An atomically thin sheet of WSSe (space group P-3m1) (4 layers) was studied in GGA-PBE, where its EA equals 3.56 eV.
In the lab, Ga2O3 (β) shows an electron affinity of 4 eV (bulk). The (0001) surface of α-Ga2O3 (space group R-3c) (9.0 Å film) was studied in PBE+D4, where its EA equals 4.01 eV.
The (110) facet of RhTaO$_{4}$ (space group I4$_{1}$md) (7.1 Å film) was studied in GGA-PBEsol, where its EA equals 6.26 eV.
The (010) facet of ScCu$_{2}$InO$_{4}$ (space group C2/m) (6.5 Å film) was studied in GGA-PBEsol, where its EA equals 3.73 eV.
Within BLYP, the (11-20) surface of RhF3 (space group R-3c) (12.2 Å film) is found to have an EA of 6.52 eV.
Within GGA-PBE, the (11-20) facet of wurtzite AlP (space group P6$_{3}$mc) (7.8 Å film) is found to have an EA of 3.93 eV.
The (101) facet of Bi$_{2}$O$_{2}$Te (space group I4/mmm) (3.8 Å film) was studied in PBE+D4, where its EA equals 3.58 eV.
Within RPBE, the (11-20) surface of Zn3SeTe2 (space group P3m1) (6.3 Å film) is found to have an EA of 3.41 eV.
Within r²SCAN, an atomically thin sheet of ordered MoS$_{1.5}$Se$_{0.5}$ (space group C2/m) (2 layers) is found to have an EA of 4.48 eV.
Within GGA-PBEsol, the (001) facet of ordered Zr$_{0.5}$Ti$_{0.5}$O$_{2}$ (space group C2/m) (7.2 Å film) is found to have an EA of 3.33 eV.
As measured, AlAs (F-43m) has an electron affinity of 3.5 eV (300 K). The (110) facet of zinc-blende AlAs (space group F-43m) (12.2 Å film) was studied in GGA-PBEsol, where its EA equals 4.45 eV.
As measured, the (110) surface of InSb (F-43m) has an electron affinity of 4.59 eV (single crystal, (110) face, photoelectric threshold minus gap). The (110) facet of zinc-blende InSb (space group F-43m) (4.6 Å film) was studied in rev-vdW-DF2, where its EA equals 3.95 eV.
A sheet of Bi2S2Se was studied in GGA-PBE (remark: doubtful), where its EA equals 5.02 eV.
An atomically thin sheet of GaAsP$_{2}$Se$_{6}$ (space group R3) (1 layer) was studied in HSE06@PBE, where its EA equals 3.99 eV.
The (11-20) facet of In$_{2}$NP (space group P3m1) (7.6 Å film) was studied in PBE+D3(BJ), where its EA equals 4.55 eV.
Within revPBE+D3(BJ), the (100) facet of ordered LaGa$_{0.5}$Al$_{0.5}$O$_{3}$ (space group I4/m) (8.1 Å film) is found to have an EA of 2.69 eV.
The (110) facet of cubic BAs (space group F-43m) (16.9 Å film) was studied in HSE06@PBE, where its EA equals 4.37 eV.
The (11-20) facet of ordered Sc$_{0.5}$Ga$_{0.5}$N (space group P3m1) (6.8 Å film) was studied in GGA-PBE, where its EA equals 2.51 eV.
Measurements on WS2 (R3m) find an electron affinity of 3.62 eV (film, 1 layer, inverse photoemission with UPS). A sheet of WS2 (space group P63/mmc) (1 layer) was studied in PBE+D3(BJ), where its EA equals 3.76 eV.
An atomically thin sheet of BiSbTe$_{3}$ (space group R-3m) (2 layers) was studied in DFT-LDA, where its EA equals 4.64 eV.
The (11-20) facet of ordered CdSe$_{0.5}$Te$_{0.5}$ (space group P3m1) (6.8 Å film) was studied in RPBE, where its EA equals 3.81 eV.
Within GGA-PBEsol, the (010) facet of BaGa$_{2}$As$_{2}$ (space group P2$_{1}$/c) (19.7 Å film) is found to have an EA of 2.69 eV.
The (11-20) facet of InAlSbBi (space group R3m) (6.9 Å film) was studied in GGA-PBE, where its EA equals 4.44 eV.
Within GGA-PBE, a sheet of InGaSeTe (remark: doubtful) is found to have an EA of 4.40 eV.